Computed values

Sc2AsS in P63/mmc / PBEsol / bulk modulus B 98 GPa
intermetallic RuCoNiAl₃ in P4mm, no. 99 / PBEsol / single-crystal elastic constant C33 334.8 GPa / single-crystal elastic constant C44 127.7 GPa / VRH Poisson's ratio 0.256 / aggregate compressional wave velocity V_P 7.053 km/s / polycrystalline transverse sound velocity 4.038 km/s / Debye temperature from elastic constants 581.5 K
titanium vanadium tin oxide (TiVSn₂O₈) in Immm, no. 71 / r2SCAN+D3(BJ)-ATM / ΔH_f -2.42 eV atom⁻¹
SrIrGe3 in Fmm2 / PET-OMAD-S (machine-learned potential) / highest zone-center phonon frequency of the computed cell 259.8 cm-1
CsLiSO₄ in F4̄3m, no. 216 / r2SCAN / atomic volume 16.9 Å³/atom [observed: CsLiSO4 (Pnma): volume 16.19 Å³/atom (diffraction)]
Ba₂HfOS₃ in Immm, no. 71 / r2SCAN / atomic volume 24.3 Å³/atom
α-PbO2-type GeO₂, +3% shear, axes [010] and [100] / LDA (VWN) / theoretical band gap 2.02 eV [observed: unstrained GeO2 (rutile, P42/mnm): band gap 4.6 eV (single crystal, spectroscopic ellipsometry)]
SbScO₃ in R3m, no. 160 / r2SCAN / highest zone-center phonon frequency of the computed cell 732.8 cm-1